Relaxed structures from a DFT study of vanadium (V, which isn't a vacancy) on Ta's site in LiTaO3 (R3c)

They can include metastable forms and reference structures, such as a clean host or a free molecule. Learned potentials proposed many of the starting structures, and made any amorphous part.

A periodic cell (Li38O114Ta37V, charge +3, atomic moments summing to 0.8 μB), relaxed in r2SCAN with forces of up to 0.10 eV/Å left:
190
Lattice="7.706 10.3812 4.6005 12.8434 -1.483 -4.6005 -5.1374 11.8642 -4.6005" pbc="T T T"
O 6.285 10.593 -7.466
O 8.642 11.772 -7.485
O 8.179 8.819 -7.263
Li 5.139 8.914 -7.03
Li 7.686 13.506 -6.871
Li 10.42 8.885 -6.785
V 7.876 10.802 -6.267
Ta 10.274 5.934 -6.193
Ta 2.594 10.337 -6.207
Ta 10.274 14.833 -6.177
O 7.433 8.842 -6.148
O 9.635 7.492 -5.251
O 4.31 10.134 -5.26
O 9.241 10.288 -5.302
O 12.187 3.023 -5.21
O 9.274 4.614 -5.216
O 6.801 5.72 -5.232
O 11.91 5.731 -5.22
O 4.612 7.54 -5.234
O 1.596 9.054 -5.192
O 11.776 9.095 -5.245
O -0.926 10.173 -5.215
O 1.946 11.883 -5.226
O 7.073 11.884 -5.24
O 12.184 11.925 -5.214
O 4.135 13.485 -5.221
O 9.249 13.515 -5.222
O 6.781 14.607 -5.212
O 11.91 14.61 -5.216
O 9.62 16.366 -5.214
O 11.826 17.949 -5.219
Li 10.272 2.947 -4.564
Li 2.523 7.364 -4.583
Li 12.826 7.434 -4.579
Li 0.03 11.821 -4.589
Li 7.68 16.347 -4.576
Li 12.723 16.27 -4.566
Li 7.794 7.271 -4.476
Li 5.139 11.843 -4.548
Li 10.28 11.922 -4.514
Ta 15.305 17.528 -4.079
Ta -2.453 13.374 -3.971
Ta 7.728 4.434 -3.89
Ta 0.008 8.908 -3.861
Ta 10.271 8.891 -3.868
Ta 2.554 13.28 -3.922
Ta 12.85 13.339 -3.859
Ta 10.253 17.772 -3.875
Ta 10.328 0 -3.847
Ta 12.799 4.462 -3.85
Ta 4.944 8.91 -3.784
Ta 7.737 13.418 -3.832
O 6.147 7.639 -3.01
O 8.578 8.714 -2.988
O 5.795 10.424 -2.981
O 10.884 10.451 -2.955
O 1.016 16.45 -2.976
O 13.727 17.561 -2.988
O 8.68 -0.233 -2.892
O 5.776 1.536 -2.925
O 10.933 1.553 -2.912
O 3.573 3.144 -2.922
O 8.704 3.118 -2.91
O 13.839 3.155 -2.909
O 6.06 4.257 -2.919
O 11.17 4.252 -2.897
O 3.204 6.035 -2.937
O 8.339 5.993 -2.944
O 13.458 5.995 -2.909
O 0.981 7.575 -2.889
O 11.239 7.607 -2.907
O -1.656 8.697 -2.92
O 13.745 8.701 -2.908
O 3.387 8.764 -2.855
O 0.626 10.441 -2.911
O 16.057 10.419 -2.907
O -1.59 12.036 -2.913
O 3.565 12.001 -2.929
O 8.706 12.042 -2.925
O 13.851 12.021 -2.909
O 0.91 13.139 -2.931
O 6.067 13.123 -2.942
O 11.201 13.145 -2.909
O 16.337 13.124 -2.916
O 3.248 14.831 -2.941
O -1.932 14.89 -2.933
O 8.38 14.901 -2.895
O 13.493 14.877 -2.912
O 6.145 16.476 -2.927
O 11.266 16.48 -2.9
O 16.39 16.453 -2.935
O 3.474 17.58 -2.918
O 8.611 17.605 -2.91
O 10.924 19.32 -2.927
Li 7.711 1.457 -2.299
Li -0.033 5.928 -2.266
Li 15.4 5.931 -2.262
Li 5.135 5.97 -2.285
Li 7.697 10.399 -2.29
Li 12.827 10.392 -2.262
Li -0.017 14.849 -2.256
Li 5.19 14.805 -2.277
Li 7.681 19.295 -2.264
Li 10.252 5.94 -2.238
Li 2.501 10.432 -2.169
Li 10.298 14.842 -2.227
Li 15.412 14.787 -2.232
Ta 2.602 16.173 -1.68
Ta -0.003 2.992 -1.58
Ta 5.172 3.015 -1.621
Ta 10.256 2.963 -1.557
Ta 7.691 7.442 -1.593
Ta 12.851 7.426 -1.557
Ta 17.977 7.398 -1.569
Ta 15.426 11.844 -1.56
Ta -0.005 11.9 -1.572
Ta 5.131 11.86 -1.582
Ta 10.267 11.87 -1.568
Ta 7.69 16.346 -1.556
Ta 12.87 16.321 -1.586
Ta 5.132 20.779 -1.563
Ta 2.509 7.371 -1.517
O 6.663 6.121 -0.673
O 1.818 17.741 -0.682
O 1.881 0.034 -0.557
O 4.156 1.628 -0.632
O 6.786 2.747 -0.628
O 1.65 2.753 -0.623
O 4.478 4.49 -0.624
O 9.614 4.494 -0.609
O 1.549 6.057 -0.588
O 11.813 6.113 -0.615
O 4.194 7.213 -0.62
O 9.322 7.214 -0.625
O 14.483 7.218 -0.606
O 1.9 8.928 -0.58
O 12.186 8.948 -0.596
O 17.39 8.915 -0.56
O 7.05 8.955 -0.624
O 4.119 10.542 -0.622
O 9.266 10.545 -0.619
O 14.412 10.536 -0.597
O 19.553 10.552 -0.621
O 1.628 11.645 -0.612
O 11.915 11.64 -0.617
O 17.066 11.632 -0.595
O 6.775 11.651 -0.631
O 4.497 13.39 -0.634
O 9.642 13.41 -0.613
O 14.778 13.394 -0.619
O 1.555 14.961 -0.642
O 6.69 15 -0.63
O 11.84 15.039 -0.609
O 4.195 16.108 -0.624
O 9.339 16.117 -0.61
O 7.054 17.865 -0.609
O 1.66 20.532 -0.58
O 4.106 19.471 -0.543
Li 7.678 4.466 -0.035
Li 10.255 8.902 0.043
Li 15.438 8.899 0.034
Li 12.836 13.344 -0.002
Li 7.702 13.353 0.03
Li 5.16 17.796 0.047
Li 2.548 4.445 0.063
Li 5.13 8.898 0.052
Li 2.568 13.329 0.065
Ta 5.127 5.926 0.716
Ta 10.266 5.931 0.726
Ta 2.559 10.372 0.742
Ta 7.698 10.396 0.721
Ta 12.842 10.377 0.73
Ta 5.129 14.829 0.721
Ta 10.272 14.849 0.729
O 3.491 5.727 1.688
O 5.783 7.454 1.679
O 10.875 7.46 1.714
O 3.573 9.065 1.707
O 8.709 9.075 1.691
O 13.869 9.065 1.705
O 6.065 10.166 1.702
O 11.198 10.177 1.721
O 8.34 11.927 1.672
O 6.144 13.52 1.68
O 8.631 14.642 1.694
O 5.766 16.373 1.669
Li 7.707 7.43 2.137
Li 10.261 11.895 2.25
Li 5.149 11.865 2.349
Li 7.649 10.401 4.464

A periodic cell (Li16O48Ta15V, charge +3, atomic moments summing to 0.8 μB), relaxed in r2SCAN with forces of up to 0.31 eV/Å left:
80
Lattice="5.1374 -8.8982 0 -5.1374 -8.8982 0 -5.1374 -2.9661 -9.201" pbc="T T T"
Li -2.591 -16.29 -9.134
Li -5.087 -11.958 -9.149
Li -2.573 -7.342 -9.115
Ta -2.658 -10.298 -8.568
Ta -5.16 -14.849 -8.487
Ta -7.63 -10.383 -8.526
Ta -5.13 -5.847 -8.447
O -4.282 -19.401 -7.557
O -4.11 -16.095 -7.48
O -6.792 -15.059 -7.505
O -1.633 -14.993 -7.494
O -4.572 -13.278 -7.521
O -1.632 -11.736 -7.494
O -4.228 -10.605 -7.518
O -1.944 -8.871 -7.518
O -7.062 -8.849 -7.512
O -4.137 -7.198 -7.488
O -4.553 -4.269 -7.542
O -6.797 -11.695 -7.415
Li -2.723 -13.409 -6.951
Li -2.598 -4.5 -6.957
Li -5.148 -17.641 -6.846
Li -5.129 -8.887 -6.83
V -0.173 -11.522 -6.608
Ta -2.508 -16.318 -6.194
Ta -5.152 -11.863 -6.172
Ta -2.598 -7.443 -6.181
O -0.629 -10.396 -5.388
O -3.57 -17.596 -5.217
O -3.073 -14.701 -5.221
O -6.195 -13.166 -5.179
O 0.021 -12.883 -5.165
O -3.461 -12.126 -5.225
O -5.779 -10.335 -5.212
O -3.571 -8.763 -5.211
O -0.912 -7.665 -5.243
O -6.03 -7.627 -5.207
O -3.17 -5.901 -5.166
O 1.21 -12.28 -5.123
Li -5.119 -14.873 -4.843
Li -2.559 -10.412 -4.571
Li -2.509 -19.128 -4.45
Li -5.05 -6.063 -4.423
Ta -5.124 -8.928 -3.868
Ta 0.029 -8.832 -3.861
Ta -2.754 -13.358 -3.769
Ta -2.496 -4.593 -3.77
O -1.549 -14.607 -2.954
O -1.907 -11.831 -2.978
O 1.003 -10.234 -2.97
O -1.628 -9.138 -2.964
O -1.981 -2.935 -2.974
O -1.648 -18.033 -2.928
O -4.129 -10.237 -2.896
O -4.523 -7.384 -2.892
O 0.666 -7.35 -2.892
O 0.972 -13.601 -2.846
O -4.328 -13.509 -2.844
O -1.582 -5.896 -2.812
Li -2.511 -16.335 -2.362
Li 0.008 -11.885 -2.296
Li -2.641 -7.529 -2.305
Li -0.072 -2.883 -2.211
Ta -2.539 -10.406 -1.6
Ta 2.524 -10.403 -1.587
Ta -0.001 -14.831 -1.544
Ta -0.054 -5.928 -1.5
O -0.941 -1.732 -0.666
O -1.03 -16.176 -0.62
O -0.667 -13.315 -0.591
O -3.57 -11.677 -0.597
O 1.551 -11.713 -0.615
O -0.91 -10.603 -0.63
O 1.921 -8.856 -0.618
O -3.158 -8.84 -0.641
O -3.497 -6.155 -0.577
O 1.655 -6.077 -0.608
O -0.657 -4.426 -0.558
O -0.935 -7.313 -0.522
Li -5.117 -8.935 -0.337

A periodic cell (Li38O114Ta37V, charge +3, atomic moments summing to 0.8 μB), relaxed in r2SCAN:
190
Lattice="7.706 10.3812 4.6005 12.8434 -1.483 -4.6005 -5.1374 11.8642 -4.6005" pbc="T T T"
O 6.098 10.543 -7.557
O 8.578 11.749 -7.602
O 8.295 9.086 -7.536
Li 5.02 8.87 -6.966
Li 10.254 8.877 -6.99
Li 7.684 13.48 -6.876
V 7.549 10.738 -6.661
Ta 10.286 5.944 -6.198
Ta 2.587 10.381 -6.195
Ta 10.268 14.847 -6.21
O 7.074 11.873 -5.43
O 4.323 10.141 -5.284
O 9.269 13.494 -5.264
O 6.794 14.588 -5.264
O 12.192 3.029 -5.229
O 9.271 4.619 -5.236
O 6.816 5.742 -5.228
O 11.934 5.741 -5.229
O 9.648 7.465 -5.193
O 4.619 7.55 -5.235
O 1.601 9.069 -5.206
O 11.711 9.13 -5.239
O 7.676 9.389 -5.178
O -0.899 10.182 -5.236
O 1.963 11.905 -5.231
O 12.182 11.956 -5.236
O 4.133 13.503 -5.218
O 11.917 14.655 -5.227
O 9.626 16.361 -5.222
O 11.842 17.961 -5.224
O 8.878 9.985 -5.132
Li 10.287 3.031 -4.593
Li 2.519 7.368 -4.607
Li 12.872 7.421 -4.59
Li 0.075 11.834 -4.61
Li 5.147 11.85 -4.587
Li 7.693 16.312 -4.604
Li 12.867 16.353 -4.593
Li 7.797 7.301 -4.438
Li 10.347 12.034 -4.445
Ta 10.175 0.139 -4.027
Ta -2.446 13.386 -4.008
Ta 7.73 4.442 -3.903
Ta 12.811 4.467 -3.868
Ta 0.007 8.911 -3.882
Ta 2.57 13.362 -3.872
Ta 7.73 13.372 -3.901
Ta 12.838 13.407 -3.916
Ta 10.277 17.771 -3.875
Ta 15.417 17.881 -3.868
Ta 10.345 8.776 -3.794
Ta 4.971 8.917 -3.794
O 10.91 1.541 -2.954
O 3.206 6.032 -2.959
O 6.175 7.651 -3.002
O 5.807 10.433 -2.992
O 10.883 10.431 -2.991
O 8.72 12.003 -2.994
O 6.064 13.099 -3.002
O 16.318 13.145 -2.957
O -1.93 14.892 -2.954
O 8.646 -0.206 -2.94
O 5.777 1.544 -2.949
O 3.574 3.14 -2.938
O 8.702 3.114 -2.931
O 13.839 3.146 -2.924
O 11.176 4.248 -2.925
O 6.058 4.264 -2.936
O 8.337 5.977 -2.931
O 13.499 5.974 -2.909
O 11.287 7.486 -2.878
O 0.997 7.58 -2.92
O -1.644 8.702 -2.925
O 8.673 8.671 -2.869
O 13.732 8.68 -2.94
O 3.41 8.77 -2.872
O 16.036 10.441 -2.944
O 0.601 10.451 -2.916
O -1.648 12.047 -2.901
O 3.556 12.018 -2.929
O 13.816 12.037 -2.943
O 0.891 13.139 -2.943
O 11.196 13.156 -2.944
O 3.197 14.883 -2.917
O 8.349 14.854 -2.935
O 13.506 14.916 -2.929
O 1.005 16.503 -2.927
O 6.141 16.459 -2.929
O 11.298 16.494 -2.9
O 16.421 16.554 -2.906
O 3.49 17.6 -2.922
O 8.628 17.583 -2.923
O 13.774 17.653 -2.909
O 10.903 19.33 -2.936
Li 7.686 1.47 -2.252
Li -0.026 5.935 -2.286
Li 15.423 5.929 -2.28
Li 5.138 5.976 -2.294
Li 7.71 10.378 -2.28
Li 12.811 10.37 -2.291
Li 5.134 14.82 -2.293
Li 0.017 14.861 -2.289
Li 15.445 14.865 -2.303
Li 7.718 19.286 -2.278
Li 10.253 5.884 -2.206
Li 2.492 10.448 -2.203
Li 10.284 14.846 -2.25
Ta 15.325 11.892 -1.656
Ta -0.01 2.995 -1.601
Ta 5.177 3.029 -1.633
Ta 10.254 2.954 -1.582
Ta 7.704 7.424 -1.567
Ta 17.959 7.421 -1.597
Ta -0.043 11.908 -1.595
Ta 5.137 11.867 -1.605
Ta 10.27 11.865 -1.591
Ta 7.685 16.329 -1.583
Ta 12.886 16.324 -1.585
Ta 2.569 16.36 -1.573
Ta 5.163 20.771 -1.601
Ta 2.516 7.376 -1.542
Ta 12.895 7.397 -1.541
O 1.94 0.079 -0.658
O 6.672 6.094 -0.657
O 4.203 7.217 -0.651
O 11.922 11.636 -0.663
O 6.783 11.655 -0.655
O 17.04 11.726 -0.661
O 4.512 13.403 -0.662
O 1.641 20.572 -0.656
O 4.179 1.635 -0.635
O 1.646 2.771 -0.644
O 6.787 2.756 -0.64
O 4.481 4.494 -0.631
O 9.641 4.494 -0.626
O 1.557 6.061 -0.609
O 11.859 6.09 -0.598
O 9.345 7.194 -0.615
O 14.527 7.219 -0.613
O 1.904 8.937 -0.616
O 7.045 8.946 -0.626
O 12.211 8.937 -0.628
O 17.33 8.967 -0.637
O 9.267 10.548 -0.642
O 14.42 10.548 -0.638
O 4.114 10.559 -0.64
O 19.539 10.553 -0.637
O 1.59 11.646 -0.628
O 9.649 13.4 -0.637
O 14.75 13.41 -0.644
O 1.556 15.015 -0.632
O 6.702 14.993 -0.633
O 11.856 15.043 -0.613
O 4.215 16.126 -0.624
O 9.349 16.094 -0.649
O 1.946 17.884 -0.603
O 7.066 17.854 -0.623
O 4.146 19.497 -0.593
Li 2.556 4.455 0.037
Li 7.701 4.457 0.038
Li 5.121 8.908 0.034
Li 10.278 8.904 0.026
Li 15.419 8.889 0.039
Li 7.7 13.35 0.011
Li 12.823 13.349 0.004
Li 2.569 13.355 -0.034
Li 5.125 17.825 0.03
Ta 5.132 5.943 0.706
Ta 10.277 5.931 0.724
Ta 2.549 10.384 0.714
Ta 7.698 10.388 0.704
Ta 12.86 10.384 0.706
Ta 5.132 14.844 0.699
Ta 10.272 14.849 0.711
O 3.48 5.731 1.663
O 5.762 7.479 1.658
O 10.919 7.464 1.682
O 3.559 9.071 1.67
O 8.712 9.081 1.677
O 13.873 9.074 1.687
O 6.055 10.183 1.666
O 11.208 10.181 1.656
O 8.331 11.925 1.661
O 6.135 13.524 1.667
O 8.628 14.642 1.67
O 5.765 16.374 1.672
Li 5.131 11.869 2.202
Li 10.255 11.865 2.228
Li 7.689 7.448 2.337
Li 7.724 10.386 4.269

A periodic cell (Li16O48Ta15V, charge +4), relaxed in HSE06 with forces of up to 0.22 eV/Å left:
80
Lattice="5.1374 -8.8982 0 -5.1374 -8.8982 0 -5.1374 -2.9661 -9.201" pbc="T T T"
Li -2.673 -16.35 -9.134
Li -5.087 -11.918 -9.105
Li -2.548 -7.369 -9.095
Ta -5.196 -6.072 -8.562
Ta -5.152 -14.821 -8.511
Ta -7.656 -10.369 -8.502
Ta -2.592 -10.347 -8.512
O -6.732 -15.104 -7.453
O -4.594 -13.3 -7.451
O -4.194 -10.64 -7.486
O -1.915 -8.899 -7.483
O -7.106 -8.82 -7.498
O -4.123 -7.269 -7.494
O -4.282 -19.28 -7.41
O -4.087 -16.015 -7.432
O -1.569 -14.958 -7.423
O -1.545 -11.707 -7.401
O -6.78 -11.641 -7.415
O -4.38 -4.465 -7.385
Li -2.674 -13.37 -6.966
Li -5.147 -17.502 -6.869
Li -7.545 -13.4 -6.917
Li -5.145 -8.92 -6.867
V -0.146 -11.322 -6.449
Ta -2.608 -7.477 -6.171
Ta -2.501 -16.295 -6.149
O 0.212 -13.253 -6.073
Ta -5.149 -11.826 -6.149
Li -5.133 -14.825 -5.525
O 1.097 -12.359 -5.426
O -3.566 -17.537 -5.154
O -3.089 -14.681 -5.194
O -6.23 -13.153 -5.21
O -3.509 -12.114 -5.153
O -5.789 -10.322 -5.177
O -0.681 -10.347 -5.234
O -3.561 -8.781 -5.172
O -0.907 -7.667 -5.221
O -6.027 -7.62 -5.172
O -3.143 -5.959 -5.138
Li -2.602 -10.422 -4.493
Li -2.498 -19.091 -4.408
Li -5.029 -6.085 -4.418
Ta -5.12 -8.912 -3.869
Ta 0.021 -8.771 -3.816
Ta -2.496 -4.619 -3.787
Ta -2.824 -13.36 -3.715
O 1.006 -10.184 -2.952
O -2.042 -2.94 -2.997
O -1.606 -18.05 -2.861
O -1.584 -14.579 -2.935
O 0.912 -13.608 -2.942
O -1.966 -11.822 -2.936
O -1.608 -9.108 -2.887
O -4.55 -7.387 -2.857
O -4.133 -10.183 -2.828
O 0.697 -7.348 -2.792
O -1.606 -5.85 -2.756
O -4.349 -13.469 -2.725
Li -0.004 -11.871 -2.43
Li -2.458 -16.335 -2.336
Li -2.662 -7.499 -2.281
Li -0.127 -2.833 -2.34
Ta -0.018 -14.791 -1.557
Ta -2.542 -10.387 -1.552
Ta 2.509 -10.416 -1.576
Ta -0.007 -6.006 -1.504
Li -5.168 -8.93 -0.791
O -0.942 -1.79 -0.657
O -1.056 -16.143 -0.644
O -0.665 -13.299 -0.577
O 1.547 -11.732 -0.607
O -0.919 -10.567 -0.58
O -3.197 -8.835 -0.583
O -3.541 -6.156 -0.565
O -3.565 -11.635 -0.502
O 1.96 -8.901 -0.547
O -0.979 -7.292 -0.498
O 1.62 -6.119 -0.519
O -0.711 -4.495 -0.501

A periodic cell (Li16O48Ta15V, charge +3, net moment 1 μB), relaxed in HSE06 with forces of up to 0.21 eV/Å left:
80
Lattice="5.1374 -8.8982 0 -5.1374 -8.8982 0 -5.1374 -2.9661 -9.201" pbc="T T T"
Li -5.084 -11.962 -9.162
Li -2.593 -16.289 -9.142
Li -2.573 -7.337 -9.126
Ta -2.657 -10.295 -8.567
Ta -5.16 -14.849 -8.485
Ta -7.631 -10.385 -8.522
Ta -5.127 -5.834 -8.438
O -4.278 -19.423 -7.55
O -4.106 -16.077 -7.476
O -6.78 -15.069 -7.505
O -1.626 -15.001 -7.489
O -4.584 -13.28 -7.519
O -1.615 -11.712 -7.486
O -4.213 -10.62 -7.514
O -7.084 -8.852 -7.51
O -1.961 -8.873 -7.516
O -4.129 -7.178 -7.484
O -4.568 -4.274 -7.546
O -6.794 -11.682 -7.415
Li -7.731 -13.403 -6.989
Li -2.728 -13.412 -6.963
Li -5.145 -17.638 -6.858
Li -5.131 -8.886 -6.842
V -0.173 -11.511 -6.609
Ta -2.507 -16.316 -6.189
Ta -5.156 -11.864 -6.166
Ta -2.598 -7.44 -6.18
O -0.608 -10.415 -5.405
O -3.575 -17.577 -5.212
O -3.064 -14.704 -5.215
O -6.198 -13.154 -5.174
O 0.018 -12.864 -5.163
O -3.476 -12.14 -5.218
O -5.765 -10.337 -5.209
O -3.575 -8.745 -5.207
O -0.917 -7.68 -5.242
O -6.04 -7.637 -5.205
O -3.151 -5.904 -5.164
O 1.193 -12.303 -5.128
Li -5.123 -14.88 -4.876
Li -2.559 -10.415 -4.584
Li -2.499 -19.111 -4.451
Li -5.043 -6.075 -4.427
Ta -5.124 -8.928 -3.865
Ta -2.763 -13.363 -3.756
Ta 0.037 -8.82 -3.85
Ta -2.492 -4.595 -3.764
O -1.929 -11.835 -2.975
O 1.011 -10.22 -2.971
O -1.617 -9.152 -2.967
O -1.994 -2.941 -2.968
O -1.639 -18.04 -2.926
O -1.549 -14.594 -2.949
O -4.127 -10.218 -2.891
O -4.536 -7.385 -2.892
O 0.654 -7.356 -2.883
O 0.98 -13.614 -2.847
O -4.324 -13.521 -2.838
O -1.581 -5.887 -2.804
Li -2.508 -16.34 -2.371
Li 0.005 -11.885 -2.309
Li -2.643 -7.539 -2.318
Li -0.072 -2.88 -2.213
Ta -2.539 -10.409 -1.597
Ta 2.525 -10.402 -1.586
Ta -0.003 -14.831 -1.541
Ta -0.055 -5.922 -1.486
O -0.947 -1.74 -0.665
O -1.032 -16.165 -0.618
O -0.651 -13.317 -0.589
O -3.575 -11.661 -0.595
O 1.547 -11.697 -0.611
O -0.919 -10.613 -0.631
O 1.936 -8.86 -0.614
O -3.144 -8.839 -0.646
O -3.51 -6.169 -0.571
O 1.645 -6.089 -0.602
O -0.649 -4.432 -0.552
O -0.94 -7.299 -0.513
Li -5.115 -8.938 -0.356

A periodic cell (Li16O48Ta15V, charge +2), relaxed in HSE06 with forces of up to 0.19 eV/Å left:
80
Lattice="5.1374 -8.8982 0 -5.1374 -8.8982 0 -5.1374 -2.9661 -9.201" pbc="T T T"
Li -2.681 -16.33 -9.145
Li -5.087 -11.916 -9.142
Li -2.536 -7.415 -9.136
Ta -5.234 -6.092 -8.571
Ta -5.153 -14.821 -8.471
Ta -7.668 -10.394 -8.488
Ta -2.531 -10.395 -8.448
O -4.201 -19.511 -7.475
O -4.148 -16.122 -7.491
O -1.694 -15.084 -7.546
O -6.781 -15.036 -7.507
O -4.501 -13.287 -7.525
O -6.703 -11.689 -7.476
O -1.479 -11.582 -7.526
O -4.194 -10.603 -7.5
O -7.108 -8.871 -7.502
O -1.942 -8.802 -7.54
O -4.164 -7.244 -7.494
O -4.706 -4.493 -7.204
Li -5.164 -17.705 -6.915
Li -2.458 -13.276 -6.948
Li -5.143 -8.926 -6.823
Li -2.51 -4.485 -6.784
Ta -2.57 -16.308 -6.168
Ta -5.105 -11.86 -6.188
V 0.231 -11.594 -6.169
Ta -2.587 -7.431 -6.192
O -0.39 -13.352 -6.018
O -3.529 -3.047 -5.26
O -3.605 -17.604 -5.204
O -3.127 -14.737 -5.187
O -6.141 -13.15 -5.201
O -3.416 -12.128 -5.23
O -0.593 -10.475 -5.202
O -5.719 -10.341 -5.208
O -3.572 -8.717 -5.203
O -0.939 -7.699 -5.22
O -6.075 -7.649 -5.222
O -3.135 -5.851 -5.229
Li -0.076 -5.976 -4.718
Li -2.586 -10.407 -4.563
Li -5.055 -5.989 -4.608
Li -2.512 -19.213 -4.522
Ta -5.138 -8.896 -3.866
Ta -2.775 -13.345 -3.764
Ta 0.012 -8.868 -3.848
Ta -2.533 -4.481 -3.838
O -1.551 -14.578 -2.991
O 0.924 -13.535 -2.96
O -1.632 -18.021 -2.911
O -1.967 -11.832 -2.926
O -4.127 -10.199 -2.895
O 1.004 -10.187 -2.904
O -1.63 -9.13 -2.913
O -4.515 -7.341 -2.942
O 0.636 -7.338 -2.908
O -1.582 -5.775 -2.887
O -1.952 -2.908 -2.924
O -4.323 -13.491 -2.824
Li -2.499 -16.32 -2.259
Li -0.018 -11.855 -2.274
Li -2.631 -7.438 -2.327
Li -0.078 -2.849 -2.309
Ta -0.003 -14.802 -1.599
Ta -2.578 -10.377 -1.555
Ta 2.546 -10.381 -1.561
Ta -0.003 -6.019 -1.533
O -1.05 -16.095 -0.678
O -0.619 -13.282 -0.627
O 1.549 -11.686 -0.612
O -0.944 -10.593 -0.611
O -3.228 -8.867 -0.581
O 1.954 -8.84 -0.606
O -1.003 -7.309 -0.584
O -3.522 -6.176 -0.605
O 1.603 -6.104 -0.615
O -0.721 -4.469 -0.576
O -0.937 -1.716 -0.591
O -3.61 -11.646 -0.524
Li 5.056 -8.849 -0.017

A periodic cell (Li16O48Ta15V, charge +1, net moment 1 μB), relaxed in HSE06 with forces of up to 0.19 eV/Å left:
80
Lattice="5.1374 -8.8982 0 -5.1374 -8.8982 0 -5.1374 -2.9661 -9.201" pbc="T T T"
Li -2.574 -16.278 -9.17
Li -5.053 -11.913 -9.189
Li -2.558 -7.409 -9.155
Li -0.039 -11.952 -9.107
Ta -7.559 -10.373 -8.605
Ta -5.152 -14.83 -8.479
Ta -2.507 -10.41 -8.448
Ta -5.126 -5.879 -8.437
O -4.136 -16.118 -7.508
O -1.645 -15.054 -7.512
O -6.781 -15.034 -7.515
O -4.512 -13.291 -7.526
O -6.711 -11.673 -7.509
O -1.45 -11.631 -7.484
O -4.172 -10.614 -7.515
O -7.095 -8.877 -7.524
O -1.935 -8.834 -7.52
O -4.135 -7.234 -7.506
O -4.562 -4.365 -7.506
O -4.197 -19.431 -7.427
Li -2.532 -13.324 -6.909
Li -5.123 -8.899 -6.855
Li -2.649 -4.423 -6.891
Li -0.032 -8.858 -6.836
Ta -2.571 -16.316 -6.19
Ta -5.135 -11.862 -6.188
Ta -2.588 -7.422 -6.196
V -0.048 -11.89 -6.007
O -3.643 -3.157 -5.289
O -3.602 -17.638 -5.244
O -3.169 -14.773 -5.212
O -6.176 -13.148 -5.22
O -0.955 -13.106 -5.228
O -3.497 -12.095 -5.215
O -0.602 -10.473 -5.234
O -5.755 -10.328 -5.231
O -3.579 -8.717 -5.215
O -0.936 -7.679 -5.23
O -6.081 -7.636 -5.223
O -3.189 -5.872 -5.226
Li -5.151 -14.847 -4.639
Li -2.592 -10.386 -4.574
Li 2.566 -10.366 -4.574
Li -5.107 -5.958 -4.579
Ta -2.592 -13.345 -3.869
Ta -5.15 -8.898 -3.878
Ta 0.02 -8.864 -3.86
Ta -2.555 -4.493 -3.867
O -1.965 -2.909 -2.963
O -1.646 -18.013 -2.927
O -1.56 -14.632 -2.924
O 0.931 -13.559 -2.931
O -4.218 -13.541 -2.909
O -1.95 -11.816 -2.92
O -4.132 -10.194 -2.91
O 1.002 -10.201 -2.921
O -1.633 -9.125 -2.939
O -4.516 -7.357 -2.936
O 0.644 -7.363 -2.927
O -1.564 -5.763 -2.915
Li -2.592 -7.446 -2.362
Li 0 -11.86 -2.286
Li 2.596 -7.429 -2.264
Li -0.032 -2.921 -2.262
Ta 0.008 -14.828 -1.579
Ta -2.57 -10.387 -1.577
Ta 2.561 -10.393 -1.588
Ta 0.063 -5.868 -1.565
O -0.982 -16.131 -0.613
O -0.619 -13.297 -0.623
O -3.575 -11.68 -0.603
O 1.555 -11.682 -0.621
O -0.938 -10.584 -0.616
O 1.984 -8.852 -0.605
O -3.215 -8.842 -0.602
O -0.946 -7.276 -0.632
O -3.487 -6.153 -0.618
O 1.655 -6.138 -0.614
O -0.635 -4.423 -0.606
O -0.935 -1.738 -0.637

A periodic cell (Li16O48Ta15V), relaxed in HSE06 with forces of up to 0.14 eV/Å left:
80
Lattice="5.1374 -8.8982 0 -5.1374 -8.8982 0 -5.1374 -2.9661 -9.201" pbc="T T T"
Li -5.139 -11.857 -9.176
Li -7.691 -7.415 -9.178
Li -2.567 -7.427 -9.178
Li 0.003 -11.863 -9.019
Ta -5.138 -14.831 -8.48
Ta -7.761 -10.399 -8.451
Ta -2.529 -10.426 -8.451
Ta -5.122 -5.877 -8.45
O -4.194 -19.544 -7.489
O -4.134 -16.135 -7.513
O -6.77 -15.042 -7.518
O -1.637 -15.045 -7.519
O -4.502 -13.305 -7.521
O -6.698 -11.691 -7.514
O -1.522 -11.656 -7.483
O -4.197 -10.604 -7.517
O -7.081 -8.853 -7.519
O -1.935 -8.85 -7.523
O -4.128 -7.231 -7.513
O -4.554 -4.386 -7.489
Li -2.511 -13.31 -6.885
Li 0.008 -8.966 -6.886
Li -5.136 -8.901 -6.899
Li -2.63 -4.425 -6.887
Ta -2.556 -16.318 -6.201
Ta -5.141 -11.859 -6.2
Ta -2.573 -7.43 -6.202
V 0.002 -11.866 -6.049
O -0.938 -13.065 -5.264
O -0.566 -10.445 -5.269
O -3.623 -3.179 -5.265
O -3.578 -17.616 -5.223
O -3.156 -14.765 -5.229
O -6.171 -13.153 -5.223
O -3.502 -12.089 -5.22
O -5.762 -10.333 -5.227
O -3.572 -8.725 -5.222
O -0.931 -7.67 -5.226
O -6.067 -7.63 -5.22
O -3.183 -5.883 -5.228
Li -2.567 -10.397 -4.587
Li 2.557 -10.375 -4.593
Li -5.12 -5.924 -4.595
Li 0.003 -5.934 -4.59
Ta -2.611 -13.344 -3.871
Ta -5.138 -8.899 -3.879
Ta 0.026 -8.866 -3.872
Ta -2.553 -4.492 -3.873
O -1.626 -9.138 -2.955
O -1.962 -2.915 -2.957
O -1.635 -18.008 -2.921
O -1.546 -14.635 -2.948
O -4.208 -13.56 -2.919
O 0.934 -13.565 -2.934
O -1.936 -11.817 -2.935
O -4.131 -10.207 -2.918
O 1.009 -10.204 -2.93
O -4.5 -7.369 -2.924
O 0.636 -7.368 -2.922
O -1.562 -5.76 -2.915
Li 0.001 -11.866 -2.294
Li -2.561 -7.434 -2.258
Li 2.58 -7.403 -2.257
Li -0.018 -2.963 -2.26
Ta 0.002 -14.836 -1.583
Ta -2.567 -10.385 -1.584
Ta 2.571 -10.384 -1.584
Ta 0.002 -5.935 -1.518
O -1.008 -16.133 -0.624
O -0.623 -13.301 -0.629
O -3.569 -11.681 -0.61
O 1.565 -11.69 -0.626
O -0.931 -10.598 -0.624
O -3.182 -8.851 -0.63
O 1.951 -8.859 -0.615
O -1.003 -7.245 -0.614
O -3.508 -6.15 -0.609
O 1.644 -6.146 -0.615
O -0.63 -4.401 -0.618
O -0.933 -1.708 -0.625
